YbPdInGa (Pnma) was studied in DFT-r2SCAN, where its atomic volume equals 20.3 A^3/atom.

Ni₃Cu₂Al₅ (P4/mmm) was studied in DFT-r2SCAN, where its atomic volume equals 12.2 A^3/atom.

Within r2SCAN+rVV10, Li6Cd2ZnSi3Se12 (I-4) is found to have an atomic volume of 23.4 A^3/atom.

Within DFT-r2SCAN, 6H-Ba₃ZnRu₂O₉ is found to have an atomic volume of 13.7 A^3/atom.

Within r2SCAN+U, Mg₁₅V₂O₁₈ (C2/m) is found to have an atomic volume of 9.5 A^3/atom.

In the lab, Ho(OH)3 (P63/m) shows a volume of 8.63 Å³/atom (diffraction). Within DFT-r2SCAN, holmium(III) hydroxide (P6₃/m) is found to have an atomic volume of 8.4 A^3/atom.

Within r2SCAN+rVV10, CsIn4As3Se2 (C2/c) is found to have an atomic volume of 31.2 A^3/atom.

When HfSnS3 (Pnma) is measured, the volume is 23.42 Å³/atom (diffraction). HfSnS3 (R-3) was studied in HSE06+D3, where its atomic volume equals 23.4 A^3/atom.

ScMg5 (Cmmm) was studied in DFT-r2SCAN, where its atomic volume equals 22.7 A^3/atom.

Pt₂AuAl (P4/mbm) was studied in DFT-r2SCAN, where its atomic volume equals 15.3 A^3/atom.

Within r2SCAN+rVV10, CsNaAl₂Te₂S₂ (C2/m) is found to have an atomic volume of 30.8 A^3/atom.

Experiment gives CaPd3O4 (Pm-3n) a volume of 11.86 Å³/atom (diffraction). CaPd₃O₄ (Cmmm) was studied in r2SCANh, where its atomic volume equals 12.1 A^3/atom.

Fe₂CoAl₈ (C2/m) was studied in DFT-r2SCAN, where its atomic volume equals 14.3 A^3/atom.

BaLuAgTe₃ (Cmcm) was studied in r2SCAN+rVV10, where its atomic volume equals 31.3 A^3/atom.

As measured, OsTe2 (Pa-3) has a volume of 21.81 Å³/atom (diffraction). Within rev-vdW-DF2, OsTe2 (Pnnm) is found to have an atomic volume of 23.4 A^3/atom.

Within r2SCAN+U, Ni11Mn2O13 (P-1) is found to have an atomic volume of 9.4 A^3/atom.

Within DFT-r2SCAN, InAlO₃ (C2/c) is found to have an atomic volume of 11.7 A^3/atom.

MgCdBe2S4 (P21) was studied in DFT-r2SCAN, where its atomic volume equals 18.6 A^3/atom.

Within DFT-r2SCAN, BaSrGaTaO₆ (F-43m) is found to have an atomic volume of 12.7 A^3/atom.

ThCo3 (Pnma) was studied in DFT-r2SCAN, where its atomic volume equals 16.4 A^3/atom.

Within DFT-r2SCAN, Ca₁₅Ti₁₅Tc₂O₄₈ (P1) is found to have an atomic volume of 11.2 A^3/atom.

As measured, SiO2 (P41212) has a volume of 14.40 Å³/atom (338 K, diffraction). Within DFT-r2SCAN, alpha-cristobalite silicon dioxide (P4₁2₁2) is found to have an atomic volume of 14.4 A^3/atom.

Sc2Ge3O9 (R-3c) was studied in DFT-HSE06, where its atomic volume equals 11.7 A^3/atom.

Within DFT-r2SCAN, Th2AlC (Pmma) (no spin) is found to have an atomic volume of 23.9 A^3/atom.